Calculated properties

We ran hybrid DFT (HSE06) on tetragonal Ge₂LaRu₂ (I4/mmm) and found that its cell volume per atom is 18.6 Å3/atom.

We ran DFT (PBEsol) on monoclinic CaCo₂Ge₂Lu (C2/m) and found that its cell volume per atom is 17.5 Å3/atom.

When cubic GePdTi (F4̄3m) is calculated with PET-OMat-S (machine-learned potential), the cell volume per atom is 17.6 Å3/atom. In experiments on GePdTi (P-62m), the volume is 15.52 Å³/atom (293 K, diffraction).

When rhombohedral Au₃Cd₂Si (R3̄m) is calculated with SevenNet-0 (machine-learned potential) (remark: doubtful: it relaxed to a cell whose proportions differ from the given one's by over 8%), the cell volume per atom is 19.4 Å3/atom.

When orthorhombic Ni₃Rh₂ (Immm) (-0.5% (100) biaxial strain) is calculated with SevenNet-l3i5 (machine-learned potential), the cell volume per atom is 12.4 Å3/atom.

When SrMgAg2Zn2 (P-3m1) is calculated with OFR2, the cell volume per atom is 21.0 Å3/atom.

We ran MACE-MPA-0 (machine-learned potential) on monoclinic Cd₂MgSe₄Zn (Cm) and found that its cell volume per atom is 27.8 Å3/atom.

When monoclinic AlAs₂Ga₂In₂Sb₃ (Cm) is calculated with DFT (PBEsol), the cell volume per atom is 28.3 Å3/atom.

We ran r2SCAN+D3(BJ) on P (P2/m) and found that its cell volume per atom is 19.9 Å3/atom. In experiments on P (Cmce), the volume is 19.03 Å³/atom (293 K, diffraction).

We ran DFT (LDA) on tetragonal MgSn₈ (I4/mmm) and found that its cell volume per atom is 25.3 Å3/atom.

We ran r2SCAN+rVV10 on orthorhombic Al₃Cu₂NiTiY₂ (Amm2) and found that its cell volume per atom is 17.2 Å3/atom.

When rhombohedral Hg₃MgTe₅Zn (R3m) (pressure: 3 GPa) is calculated with PET-OMat-S (machine-learned potential), the cell volume per atom is 32.5 Å3/atom.

When rhombohedral Ca₂Cu₃Sb (R3̄m) is calculated with DFT (PBEsol), the cell volume per atom is 18.7 Å3/atom.

When trigonal aluminium arsenate (AlAsO₄) (P3₁21) (+0.75% (0001) biaxial strain) is calculated with hybrid DFT (HSE06), the cell volume per atom is 14.4 Å3/atom. Experimentally, unstrained AlAsO4 (P3121) has a volume of 13.63 Å³/atom (293 K, diffraction).

We ran r2SCAN-L on ScIrCoAl (F-43m) and found that its cell volume per atom is 14.2 Å3/atom.

When WAs2 (C2/m) (+1.2% biaxial strain in the (010) plane) is calculated with PET-OMat-S (machine-learned potential), the cell volume per atom is 17.6 Å3/atom.

We ran DFT (r2SCAN) on Ta2NbWRu2 (Cmmm) (-3% uniaxial strain along [001]) and found that its cell volume per atom is 15.9 Å3/atom.

When cubic vanadium (V) (Im3̄m) is calculated with DFT (PBEsol), the cell volume per atom is 13.0 Å3/atom. In the lab, it shows a volume of 13.94 Å³/atom (diffraction).

We ran vdW-DF3-opt2 on monoclinic ordered InTe₀.₅Se₀.₅ (Cm) and found that its cell volume per atom is 32.9 Å3/atom.

When tetragonal AsGeLaRu₂ (I4mm) is calculated with DFT (PBEsol), the cell volume per atom is 18.2 Å3/atom.

We ran DFT (r2SCAN) on wurtzite CdS (P63mc) (+1% uniaxial strain along [0001]) and found that its cell volume per atom is 25.5 Å3/atom. As measured, unstrained CdS (P63mc) has a volume of 25.12 Å³/atom (diffraction).

We ran DFT (PBEsol) on orthorhombic Na₂P₂Pt (Cmcm) and found that its cell volume per atom is 20.7 Å3/atom.

We ran SOGGA11 on tetragonal Al₆AsP₅ (P4̄m2) (uniaxial strain ∥ [001]: -1.6%) and found that its cell volume per atom is 20.7 Å3/atom.

We ran DFT (PBEsol) on cubic beryllium peroxide (BeO₂) (Pa3̄) and found that its cell volume per atom is 6.5 Å3/atom.